First-principles data

Task: estimate the HSE result for indium(III) antimonide-IV (Cmcm).
Answer: density of states within about 0.4 eV of the Fermi level 0.293 states/eV per atom

Q: What does r²SCAN give for zirconium-site hafnium (13-fold site) in Sn2Zr6O (P4/mnc) (1 out of 24)?
A: The substitution energy is 0.33 eV.

Q: What does HISS give for beta-Ni4Mo?
A: The volume is 11.1 Å³/atom.
Measurements on it find a volume of 11.66 Å³/atom (diffraction).

Task: estimate the r²SCAN result for neutral tin on the sulfur site (site 1 of 2) in SnCdCu2S3Se (Cm) (32-atom supercell, referenced to the pure elements).
Answer: defect formation energy 2.73 eV

Q: What does r²SCAN give for the (001) face of CrUO4 (P21/c) (5.3 Å slab) (remark: doubtful)?
A: The net moment is 0.33 μB/atom.

Task: estimate the HSE result for Ga5Co4Mn (P4/mmm).
Answer: net moment 0.65 μB/atom

Task: estimate the r²SCAN+D3(BJ)-ATM result for the (001) face of BiCuO3 (P21/c) (16.7 Å slab).
Answer: electron affinity 4.86 eV

Q: What does r²SCAN give for the (001) surface of CrAsTe (P213) (6.3 Å film)?
A: The ionization energy is 4.78 eV.

Task: estimate the GGA-PBEsol result for the (100) face of NbHf4C5 (I4/m) (3.6 Å slab).
Answer: work function 3.84 eV

Task: estimate the HSE result for a neutral Sb vacancy (next to 6 Hf) in Hf3ZrSb2As2 (P3m1) (32-atom cell).
Answer: density of states within about 0.4 eV of the Fermi level 0.318 states/eV per atom

Task: estimate the TM result for hafnium-site bismuth (site 2 of 2) in SnHfO4 (Pmmm) (1 out of 4).
Answer: calculated gap between filled and empty levels 0.000 eV

Q: What does r²SCAN+SOC give for the (100) face of AuRuNb (Cmcm) (9.2 Å slab) (remark: doubtful: it includes the strain energy of another functional's geometry)?
A: The surface energy is 2.18 J/m2.

Q: What does mBEEF give for rocksalt lead(II) telluride?
A: The calculated widest gap near the Fermi level is 0.994 eV and the calculated gap between filled and empty levels is 0.994 eV.
As measured, it has a band gap of 0.3 eV (approximate).

Task: estimate the r²SCAN result for palladium-site gold (10-fold site) in Pd2Co2Ti3As4 (Pm) (1 out of 6).
Answer: substitution energy 0.93 eV

Q: What does HSE12s give for cadmium-site gadolinium in rocksalt cadmium(II) oxide (1 out of 16)?
A: The net spin moment of the cell is 7.003 μB and the largest spin moment on one atom is 6.900 μB.

Task: estimate the r²SCAN result for V6Ni6O19Cl2 (P1) (distant pair) (remark: doubtful).
Answer: shortest distance between the two Cl atoms 4.654 Å

Q: What does rVV10 give for a neutral missing mercury atom in BiHgAs (P3m1) (27-atom supercell, referenced to the pure elements) (remark: doubtful: it includes the strain energy of another functional's geometry)?
A: The defect formation energy is 0.34 eV.

Q: What does HSE give for ordered Cd0.5Zn0.5Te (Cm)?
A: The lattice constant a is 16.71 Å, the lattice constant b is 4.471 Å, the lattice constant c is 15.55 Å and the β of the conventional cell is 118.0 °.

Q: What does BLYP give for the (001) surface of Mo2IrNiGe2 (P-4m2) (18.9 Å film)?
A: The work function is 3.61 eV.

Task: estimate the BLYP result for the (11-20) face of AlB2-type tantalum diboride (P6/mmm) (4.6 Å slab) (remark: doubtful: it includes the strain energy of another functional's geometry).
Answer: surface energy 1.72 J/m2

Task: estimate the GGA-PBEsol result for La2YSc (R3m).
Answer: energy of formation 0.06 eV/atom

Q: What does vdW-DF2 give for a neutral S-on-Se antisite (site 5 of 5) in Zn8SSe7 (Cm) (32-atom cell, from the pure elements) (remark: doubtful: it includes the strain energy of another functional's geometry)?
A: The defect formation energy is -0.88 eV.

Task: estimate the r²SCAN+rVV10 result for zinc-site magnesium in ZnAu3Y4 (P4/mmm) (1 out of 4) (remark: doubtful: it includes the strain energy of another functional's geometry).
Answer: substitution energy 0.72 eV

Task: estimate the GGA-PBEsol result for WRu6Al5 (Cmmm).
Answer: density of states within about 0.4 eV of the Fermi level 0.529 states/eV per atom, shear modulus (Hill average) 123.8 GPa, Young's modulus (Hill average) 316.8 GPa, Poisson's ratio (Hill average) 0.280, longitudinal speed of sound in a polycrystal 6.518 km/s and transverse speed of sound in a polycrystal 3.603 km/s

Q: What does PET-OMAD-S (machine-learned potential) give for Pb6Se3STe2 (C2)?
A: The energy of formation is -0.46 eV/atom.

Q: What does r²SCAN give for TiZrMn4Se8 (P-1)?
A: The calculated band gap is 0.00 eV.

Q: What does GGA-PBEsol give for the (100) surface of WPtCu (P4/nmm) (4.1 Å film)?
A: The density of states within about 0.2 eV of the Fermi level is 0.830 states/eV per atom.

Task: estimate the GGA-PBEsol result for Cs2VCl4Br2 (I4/mmm).
Answer: transverse speed of sound in a polycrystal 1.234 km/s and elastic Debye temperature 131.8 K

Q: What does vdW-DF2 give for the (11-20) face of Rh2Ir7 (P-31m) (7.0 Å slab) (remark: doubtful)?
A: The density of states within about 0.2 eV of the Fermi level is 1.388 states/eV per atom.

Task: estimate the rev-vdW-DF2 result for a neutral Ge vacancy (site 1 of 7) in SnGe (R3m) (42-atom cell).
Answer: density of states within about 0.4 eV of the Fermi level 0.220 states/eV per atom

Q: What does GGA-PBEsol give for the (100) surface of MgSc2Au2 (P4/mbm) (11.5 Å film)?
A: The calculated band gap is 0.00 eV.

Q: What does SevenNet-0 (machine-learned potential) give for the (010) face of Zr3C2O (C2/m) (9.8 Å slab)?
A: The surface energy is 1.80 J/m2.